Computed values

| crystal | space group | system | method | remark | result | measured |
|---|---|---|---|---|---|---|
| Cs2TaBr6 | Fm-3m | neutral native Ta interstitial, 36-atom cell | DFT (LDA) | - | electronic DOS in a window of about ±0.4 eV centered on the Fermi energy 0.657 states/eV per atom | - |
| Y2Rh3Sn5 | Cmc2_1 | - | DFT-PBEsol | - | electronic DOS in a window of about ±0.4 eV centered on the Fermi energy 0.434 states/eV per atom | - |
| Co16Ga15Ni | Fm-3m | - | DFT-r2SCAN | - | electronic DOS in a window of about ±0.4 eV centered on the Fermi energy 0.584 states/eV per atom | - |
| Zr4FeGa | P4/mcc | neutral C interstitial defect, 24-atom cell | DFT (LDA) | - | electronic DOS in a window of about ±0.4 eV centered on the Fermi energy 1.128 states/eV per atom | - |
| Mn2Au3 | Fmmm | - | WC | - | electronic DOS in a window of about ±0.4 eV centered on the Fermi energy 0.475 states/eV per atom; maximum local spin moment 3.840 μB | - |
| γ-Nb4N3 | - | W substitutional on Nb (5-fold site), 1 in 20 | optPBE-vdW | - | electronic DOS in a window of about ±0.4 eV centered on the Fermi energy 0.398 states/eV per atom | - |
| V6AlSn | Pm-3 | neutral Sn vacancy defect, 32-atom cell | DFT-r2SCAN | doubtful: the average over energy may be far from the value at the Fermi level itself, and can even change the other way | electronic DOS in a window of about ±0.4 eV centered on the Fermi energy 1.433 states/eV per atom | - |
| CaMnFeSi2 | I-4m2 | - | DFT (LDA) | - | electronic DOS in a window of about ±0.4 eV centered on the Fermi energy 0.625 states/eV per atom; spin polarization near the Fermi level -27.98 %; maximum local spin moment 2.433 μB | - |
| PdNiZn5 | P4/mmm | Al substituting for Zn (14-fold site), 1 in 20 | HSE12s | - | electronic DOS in a window of about ±0.4 eV centered on the Fermi energy 0.297 states/eV per atom | - |
| Mg4In2N | I41/amd | neutral In vacancy, 28-atom cell | TPSS | - | electronic DOS in a window of about ±0.4 eV centered on the Fermi energy 0.245 states/eV per atom | - |
| Mg2Sc3Ag3 | C2/m | neutral Ag vacancy defect (14-fold site), 32-atom cell | HISS | - | electronic DOS in a window of about ±0.4 eV centered on the Fermi energy 0.516 states/eV per atom | - |
| VIr7 | Fm-3m | neutral O interstitial defect, 32-atom cell | DFT-r2SCAN | - | electronic DOS in a window of about ±0.4 eV centered on the Fermi energy 0.700 states/eV per atom | - |
| Ba2Ca4Bi3F2 | I4/mmm | neutral Bi vacancy defect (9-fold site), 33-atom cell | DFT-r2SCAN | - | electronic DOS in a window of about ±0.4 eV centered on the Fermi energy 0.558 states/eV per atom | - |
| ordered AuIn0.5Al1.5 | P-4m2 | - | DFT-r2SCAN | - | electronic DOS in a window of about ±0.4 eV centered on the Fermi energy 0.276 states/eV per atom | - |
| Heusler Co2FeSi | - | - | WC | - | electronic DOS in a window of about ±0.4 eV centered on the Fermi energy 1.114 states/eV per atom; spin polarization near the Fermi level -67.50 %; maximum local spin moment 2.712 μB | ordered moment 2.6 μB (L2_1 full Heusler, for Fe, 300 K, XMCD at L2) |
| NbNi5 | F-43m | V substituting for Nb, 1 in 4 | SG4 | - | electronic DOS in a window of about ±0.4 eV centered on the Fermi energy 1.019 states/eV per atom | - |
| Sc6GeAs2Te3 | P-1 | neutral As-on-Te antisite (site 2 of 2), 36-atom cell | DFT-r2SCAN | - | electronic DOS in a window of about ±0.4 eV centered on the Fermi energy 0.353 states/eV per atom | - |
| PdAu12Ag3 | P4/mmm | neutral Au-on-Ag antisite defect (site 2 of 2), 32-atom cell | DFT-r2SCAN | - | electronic DOS in a window of about ±0.4 eV centered on the Fermi energy 0.294 states/eV per atom | - |
| RuCo3CuAl3 | P4mm | neutral Al vacancy defect (next to 5 Al, 5 Co and 4 Ru), 32-atom cell | DFT-HSE06 | - | electronic DOS in a window of about ±0.4 eV centered on the Fermi energy 0.271 states/eV per atom; spin polarization near the Fermi level 4.46 %; net spin magnetic moment per cell 20.94 μB; maximum local spin moment 2.279 μB | - |
| Rh7Sn | Fm-3m | - | r2SCAN+SOC | - | electronic DOS in a window of about ±0.4 eV centered on the Fermi energy 1.046 states/eV per atom | - |
| Cu2MnGeSe4 | I-42m | neutral Se-on-Ge antisite, 32-atom cell | DFT-r2SCAN | - | electronic DOS in a window of about ±0.4 eV centered on the Fermi energy 0.132 states/eV per atom; spin polarization near the Fermi level 6.95 %; net spin magnetic moment per cell 19.99 μB; maximum local spin moment 4.380 μB | - |
| Y3GaSi3 | Imm2 | neutral Si vacancy defect (7-fold site), 35-atom cell | DFT-HSE06 | - | electronic DOS in a window of about ±0.4 eV centered on the Fermi energy 0.432 states/eV per atom | - |
| CaRhN | P42/mmc | Mn substituting for Rh, 1 in 8 | DFT (LDA) | - | electronic DOS in a window of about ±0.4 eV centered on the Fermi energy 0.457 states/eV per atom; spin polarization near the Fermi level -6.03 %; net spin magnetic moment per cell 2.611 μB; maximum local spin moment 2.783 μB | - |
| D019 Mg3Y | - | Mn substitutional on Mg, 1 in 18 | PBEsol+SOC | - | electronic DOS in a window of about ±0.4 eV centered on the Fermi energy 0.816 states/eV per atom; net spin magnetic moment per cell 3.533 μB; maximum local spin moment 3.800 μB; highest atom-resolved orbital moment mL in absolute value 0.014 μB | - |
| La3ScSn12 | P4/mmm | - | AM05 | - | electronic DOS in a window of about ±0.4 eV centered on the Fermi energy 0.560 states/eV per atom | - |
| alpha-Pt2Si | - | Rh substitutional on Pt, 1 in 16 | r2SCAN+SOC | doubtful: the cell's symmetry or starting geometry may have kept it from a lower structure | electronic DOS in a window of about ±0.4 eV centered on the Fermi energy 0.379 states/eV per atom | - |
| W2MoN3 | P1 | neutral W vacancy defect (site 3 of 3), 36-atom cell | DFT-PBEsol | - | electronic DOS in a window of about ±0.4 eV centered on the Fermi energy 0.450 states/eV per atom | - |
| L10 NiPt | P4/mmm | Cd substituting for Pt, 12.5% Cd | DFT-PBEsol | - | electronic DOS in a window of about ±0.4 eV centered on the Fermi energy 1.499 states/eV per atom | - |
| Zr2InS4 | P2/m | neutral S vacancy defect (site 1 of 2), 28-atom cell | MS1 | - | electronic DOS in a window of about ±0.4 eV centered on the Fermi energy 0.385 states/eV per atom | - |
| Zr4Co7Ge6 | Im-3m | - | vdW-DF-C09 | - | electronic DOS in a window of about ±0.4 eV centered on the Fermi energy 0.560 states/eV per atom | - |
| ScV4Al8 | I4/mmm | Zn substitutional on Al (10-fold site), 1 in 16 | DFT-r2SCAN | - | electronic DOS in a window of about ±0.4 eV centered on the Fermi energy 0.644 states/eV per atom | - |
| BaZnSi | P63/mmc | Ga substituting for Si, 25% Ga | HISS | - | electronic DOS in a window of about ±0.4 eV centered on the Fermi energy 0.285 states/eV per atom | - |